Formula; Space group; System; Theory; Remark; Result; measured
LiCa2BiO4 (lithium calcium bismuth oxide); P4/mmm; -; PBE+rVV10L; doubtful: it includes the strain energy of another functional's geometry; formation energy from the elements -1.8 eV atom⁻¹; -
BaPbHf2O6 (barium lead hafnium oxide); P4/mmm; -; MACE-MPA-0 (machine-learned potential); -; "elastic stiffness constant C44 79.87 GPa; Poisson's ratio (Hill) 0.273; longitudinal wave speed cL in a polycrystal 5.643 km s⁻¹; transverse sound velocity vt of the polycrystalline aggregate 3.154 km s⁻¹; Debye temperature derived from elastic moduli 427.4 K"; -
SnPbGe2 (tin lead germanide); P-4m2; -0.5% biaxial strain in the (110) plane; DFT (PBEsol); doubtful; DOS near EF (about ±0.2 eV) 0.105 states/eV per atom; -
A15 Mo3Pt; Pm-3n; -; r2SCAN meta-GGA; doubtful: it includes the strain energy of another functional's geometry; formation energy from the elements -0.1 eV atom⁻¹; -
Ga2SSe; P63mc; +2% uniaxial strain along [1-100], other dimensions held; PBE+D3(BJ); -; frequency of the lowest Γ-point optical mode (negative values denote imaginary frequencies) 22.43 cm-1; -
BiSbO4; Cmmm; -; rev-vdW-DF2; -; average volume per atom 15 Å^3/atom; BiSbO4 (C2/c): volume = 12.86 Å³/atom (293 K, diffraction)
Sn2SeO3; R-3m; -; DFT-LDA; -; me* 0.27 m_e; -
Li8HfO6 (lithium hafnium oxide); R-3; -0.8% biaxial strain in the (0001) plane; DFT (PBEsol); -; "E_strain 0.845 meV/atom; ⟨σ∥⟩ (tension positive) -1.771 GPa"; -
3R-MoSSe; R3m; +2% uniaxial strain along [11-20], other dimensions held; rev-vdW-DF2; doubtful; me* 0.70 m_e; -
gamma-platinum dibismuthide; -; -; r2SCAN meta-GGA; doubtful: it includes the strain energy of another functional's geometry; formation energy from the elements -0.2 eV atom⁻¹; -
2H-barium manganese trioxide; P63/mmc; -; DFT (PBE); -; total magnetic moment per atom 0.6 μ_B/atom; -
layered α-lithium aluminium oxide; -; -; DFT-LDA; -; directional harmonic mean hole mass ⟨1/mh*⟩⁻¹ 1.682 m_e; -
KLaHf2Se6 (potassium lanthanum hafnium selenide); P4/mmm; -; DFT (PBE); -; formation energy from the elements -1.4 eV atom⁻¹; -
Co3Pt3Cu6B5 (cobalt platinum copper boride); P-62m; -; DFT (PBE); -; highest spin moment of any atom 0.000 μB; -
Mg2ZnO3 (magnesium zinc oxide); P-3m1; -; PBEsol+D3(BJ); -; "frequency of the lowest Γ-point optical mode (negative values denote imaginary frequencies) 147.4 cm-1; orientationally averaged electronic relative permittivity εr,∞ 3.751; directionally averaged long-wavelength refractive index 1.937; birefringence Δn (ne − no) -0.021"; -
Ge4SSe3; Pm; +0.5% uniaxial strain along [001]; DFT-LDA; doubtful; directional harmonic mean hole mass ⟨1/mh*⟩⁻¹ 0.548 m_e; -
rutile-type ZrO2; P42/mnm; +2.4% biaxial strain in the (001) plane; DFT (PBE); -; "E_strain 14.31 meV/atom; ⟨σ∥⟩ (tension positive) 7.024 GPa"; -
YNiAl4; Cmcm; -; DFT (PBE); -; total magnetic moment per atom 0.0 μ_B/atom; -
Ba-Pt-Sn compound BaPtSn; P-6m2; -; RPBE; -; "DOS near EF (about ±0.2 eV) 0.821 states/eV per atom; avg. Fermi velocity vF 4.243 10⁵ m/s"; -
willemite-II trisilicon tetranitride; -; -; DFT (PBE); doubtful: it includes the strain energy of another functional's geometry; formation energy from the elements -1.0 eV atom⁻¹; Si3N4 (β, P63): formation enthalpy = -827.8 kJ/mol
SrPbTi2O6 (strontium lead titanium oxide); I4mm; -2.25% uniaxial strain along [001]; DFT (PBEsol); -; average volume per atom 12 Å^3/atom; -
Nb-Ru compound NbRu; P4/mmm; -1.2% uniaxial strain along [110]; DFT (PBEsol); -; "DOS near EF (about ±0.2 eV) 1.152 states/eV per atom; avg. Fermi velocity vF 4.697 10⁵ m/s; uniaxial tensile stress (negative in compression) -2.014 GPa"; -
ZrTi3O8; C222; +2% uniaxial strain along [001]; DFT (PBE); -; average volume per atom 12 Å^3/atom; -
rhombohedral barium metatitanate; R3m; -2.4% uniaxial strain along [1-100]; SevenNet-l3i5 (machine-learned potential); -; average volume per atom 13 Å^3/atom; unstrained BaTiO3 (R3m): volume = 12.83 Å³/atom (diffraction)